Within DFT-HSE06, Rb2TeO3 in P321 is found to have a calculated direct gap E_g,dir of 4.971 eV. Within SCAN+rVV10, Ta3Mn3Ir3Al2Tl in Imm2 (-2.25% biaxial strain in (001), no Poisson relaxation) is found to have a calculated direct gap E_g,dir of 0.774 eV. Zn5Se3STe in Cm (biaxially strained by -1% in the (001) plane) was studied in GLLB-SC, where its calculated direct gap E_g,dir equals 1.704 eV. TiSiO4 in Cmmm (at p = 10 GPa) was studied in PBE0, where its calculated direct gap E_g,dir equals 3.456 eV. GaMoO4F in P4/nmm (at p = 8 GPa) was studied in evGW@r²SCAN, where its calculated direct gap E_g,dir equals 6.615 eV. ZnAl2O4 in Imma was studied in r²SCAN+D4, where its calculated direct gap E_g,dir equals 4.093 eV. Measurements on TiO2 (anatase, I41/amd) find a smallest direct gap of 3.5 eV. baddeleyite TiO2 was studied in GW (G₀W₀@PBE), where its calculated direct gap E_g,dir equals 3.711 eV. Within mBJ, LiAuH2 in R-3m (uniaxially strained by -1% along [11-20]) is found to have a calculated direct gap E_g,dir of 1.353 eV. LuAlTa2O8 in Cmmm (cell parameters taken from ScAlTa2O8) was studied in RS-DDH, where its calculated direct gap E_g,dir equals 4.413 eV. Experimentally, unstrained GaN (wurtzite, P63mc) has a band gap of 3.4 eV (optical). Within r²SCAN0, rocksalt GaN in Fm-3m (uniaxially strained by -1% along [001]) is found to have a calculated direct gap E_g,dir of 5.202 eV. Within DD-r²SCANH, Sn3Pt2S8Se2 in P3m1 (uniaxial ε_[11-20] = -1.5%, ε_⊥ = 0) is found to have a calculated direct gap E_g,dir of 2.182 eV. Within DFT-r2SCAN, CdZn7Se2Te6 in Pmm2 (+1.6% biaxial strain in (010), no Poisson relaxation) is found to have a calculated direct gap E_g,dir of 1.315 eV. Mg3ZnTi2O8 in R-3m was studied in DFT-HSE06, where its calculated direct gap E_g,dir equals 5.665 eV. GaAl6BN8 in F-43m (at p = 1.5 GPa) was studied in PBE0, where its calculated direct gap E_g,dir equals 5.215 eV. YSAt in P21/m was studied in DFT (LDA), where its calculated direct gap E_g,dir equals 2.608 eV. Within DD-r²SCANH, solid hydrogen peroxide (HO) in P41212 is found to have a calculated direct gap E_g,dir of 10.50 eV. GaAl2BP4 in R3m (biaxially strained by -1.2% in the (0001) plane) was studied in M05-2X, where its calculated direct gap E_g,dir equals 4.208 eV. CsLiCdSe2 in I-4m2 (cell parameters taken from CsLiCdS2) was studied in DSH, where its calculated direct gap E_g,dir equals 3.473 eV. Ga5AlP3Sb3 in P3m1 was studied in HISS, where its calculated direct gap E_g,dir equals 0.304 eV. As measured, MgMoO4 (C2/m) has an optical gap of 4.97 eV (the energy at which the edge's Urbach tails converge, from 100 to 500 K, by optical absorption, on a single crystal). Within r²SCAN+D3(BJ), MgMoO4 in C2/c is found to have a calculated direct gap E_g,dir of 3.338 eV. Measurements on CdTe (P63mc) find a band gap of 1.47 eV (film, UV-Vis absorption). Within sX-LDA, wurtzite CdTe in P63mc (uniaxially strained by +1% along [0001]) is found to have a calculated direct gap E_g,dir of 1.313 eV, an E_strain of 0.416 meV atom⁻¹ and a uniaxial stress (tension positive) of 0.562 GPa. CaBeF4 in I41/a (shear strain of +5.4% between the [110] and [001] directions) was studied in DFT-PBEsol, where its calculated direct gap E_g,dir equals 8.037 eV. thortveitite (Sc2Si2O7) was studied in DFT (LDA), where its calculated direct gap E_g,dir equals 4.445 eV. Within GLLB-SC, Cs2NaAsBr6 in Fm-3m (on the lattice of Cs2NaInBr6) is found to have a calculated direct gap E_g,dir of 4.383 eV.